Formula & Space group & System & Functional & Result & measured \\
\hline
Hg$_2$Na & P6/mmm & - & WC & electronic DOS in a window of about ±0.2 eV centered on the Fermi energy 0.313 states/eV per atom; average Fermi velocity 9.971 10⁵ m/s & - \\
NaCl-type mercury(II) sulfide & - & - & DFT-PBEsol & electronic DOS in a window of about ±0.2 eV centered on the Fermi energy 0.456 states/eV per atom; average Fermi velocity 5.736 10⁵ m/s; energy difference ΔE with respect to the zincblende phase 121.1 meV per atom & - \\
fluorite-type cobalt disilicide & Fm-3m & - & vdW-DF-cx & electronic DOS in a window of about ±0.2 eV centered on the Fermi energy 0.349 states/eV per atom; average Fermi velocity 7.399 10⁵ m/s & - \\
TaWMoAl & F-43m & - & DFT-r2SCAN & electronic DOS in a window of about ±0.2 eV centered on the Fermi energy 1.010 states/eV per atom; average Fermi velocity 3.674 10⁵ m/s; Hill-averaged shear modulus G$_H$ 39.72 GPa; E$_{VRH}$ 112.5 GPa; stiffness matrix element C11 229.6 GPa; stiffness matrix element C12 220.3 GPa & - \\
A15 SnV$_3$ & - & - & LAK & electronic DOS in a window of about ±0.2 eV centered on the Fermi energy 1.140 states/eV per atom & - \\
B2 AuZn & Pm-3m & +0.8% biaxial strain in the (001) plane & DFT-PBEsol & electronic DOS in a window of about ±0.2 eV centered on the Fermi energy 0.231 states/eV per atom; average Fermi velocity 14.81 10⁵ m/s; direction-averaged ω$_p$ 9.493 eV; intraband plasma frequency ω$_p$ (E ∥ ab) 9.505 eV; Drude plasma energy ħω_p along the c axis 9.469 eV; ρ × λ (directional average) 8.149 10⁻¹⁶ Ω m² & - \\
A15 InNb$_3$ & - & - & DFT-PBEsol & electronic DOS in a window of about ±0.2 eV centered on the Fermi energy 1.557 states/eV per atom & - \\
metallic silver (Ag) & - & P = 20 GPa & DFT-PBE & electronic DOS in a window of about ±0.2 eV centered on the Fermi energy 0.239 states/eV per atom; average Fermi velocity 14.93 10⁵ m/s & - \\
B2 AuY & - & - & DFT-r2SCAN & electronic DOS in a window of about ±0.2 eV centered on the Fermi energy 0.524 states/eV per atom; average Fermi velocity 6.873 10⁵ m/s; direction-averaged ω$_p$ 5.540 eV; ρ × λ (directional average) 12.20 10⁻¹⁶ Ω m² & - \\
ZnCu$_2$O$_3$ & P-3m1 & - & DFT-PBE & electronic DOS in a window of about ±0.2 eV centered on the Fermi energy 0.686 states/eV per atom & - \\
Ti & Im-3m & - & DFT-PBEsol & electronic DOS in a window of about ±0.2 eV centered on the Fermi energy 2.156 states/eV per atom; average Fermi velocity 3.088 10⁵ m/s; direction-averaged ω$_p$ 6.164 eV; ρ × λ (directional average) 4.589 10⁻¹⁶ Ω m²; energy relative to hcp 102.5 meV per atom & Ti (P63/mmc): plasma energy 2.52 eV (Drude fit by eye to infrared optical constants) \\
RuO2 & P42/mnm & - & DFT (LDA) & electronic DOS in a window of about ±0.2 eV centered on the Fermi energy 0.566 states/eV per atom & - \\
Mo3Al5 & P4/mmm & on the lattice of Nb3Al5 & DFT-PBEsol & electronic DOS in a window of about ±0.2 eV centered on the Fermi energy 0.905 states/eV per atom & - \\
InTa$_3$C & Pm-3m & - & rev-vdW-DF2 & electronic DOS in a window of about ±0.2 eV centered on the Fermi energy 1.397 states/eV per atom; Hill-averaged shear modulus G$_H$ 2.59 GPa; E$_{VRH}$ 7.72 GPa; stiffness matrix element C11 203.8 GPa; stiffness matrix element C12 202.2 GPa; stiffness matrix element C44 5.42 GPa & - \\
Zn$_3$La & Pm-3m & - & DFT-PBEsol & electronic DOS in a window of about ±0.2 eV centered on the Fermi energy 0.932 states/eV per atom; direction-averaged ω$_p$ 4.428 eV; ρ × λ (directional average) 11.32 10⁻¹⁶ Ω m² & - \\
MAX-phase GaTi$_2$C & - & - & DFT (LDA) & electronic DOS in a window of about ±0.2 eV centered on the Fermi energy 0.332 states/eV per atom & - \\
Al$_3$Rh & Pm-3m & - & WC & electronic DOS in a window of about ±0.2 eV centered on the Fermi energy 0.315 states/eV per atom & - \\
Cr3Si-type PtV$_3$ & - & - & DFT-PBE & electronic DOS in a window of about ±0.2 eV centered on the Fermi energy 1.347 states/eV per atom & - \\
AlB2-type MgB2 & P6/mmm & -0.5% uniaxial strain along [11-20] & DFT-PBE & electronic DOS in a window of about ±0.2 eV centered on the Fermi energy 0.233 states/eV per atom; average Fermi velocity 8.401 10⁵ m/s; direction-averaged ω$_p$ 7.040 eV; ρ × λ (directional average) 9.066 10⁻¹⁶ Ω m²; energy relative to the unstrained structure 0.292 meV per atom; uniaxial normal stress (compression negative) -2.046 GPa & unstrained MgB2 (P6/mmm): plasma energy 6.3 eV (in the basal plane, 295 K, ellipsometry and reflectivity) \\
Sn$_2$Li$_5$ & R-3m & - & DFT-r2SCAN & electronic DOS in a window of about ±0.2 eV centered on the Fermi energy 0.156 states/eV per atom & - \\
CrB-type calcium monosilicide & - & (001) in-plane biaxial strain of +1.6% & DFT-r2SCAN & electronic DOS in a window of about ±0.2 eV centered on the Fermi energy 0.381 states/eV per atom; average Fermi velocity 3.812 10⁵ m/s; energy relative to the unstrained structure 4.476 meV per atom; half-trace of the in-plane stress tensor (compression negative) 1.820 GPa & - \\
rock salt scandium monoantimonide & Fm-3m & - & DFT-PBE & electronic DOS in a window of about ±0.2 eV centered on the Fermi energy 0.180 states/eV per atom; average Fermi velocity 6.581 10⁵ m/s & - \\
CdAgSb & F-43m & - & DFT-PBEsol & electronic DOS in a window of about ±0.2 eV centered on the Fermi energy 0.315 states/eV per atom; average Fermi velocity 9.196 10⁵ m/s & - \\
hafnium(II) chloride (HfCl$_2$) & Fm-3m & - & DFT (LDA) & electronic DOS in a window of about ±0.2 eV centered on the Fermi energy 1.339 states/eV per atom; average Fermi velocity 1.972 10⁵ m/s & - \\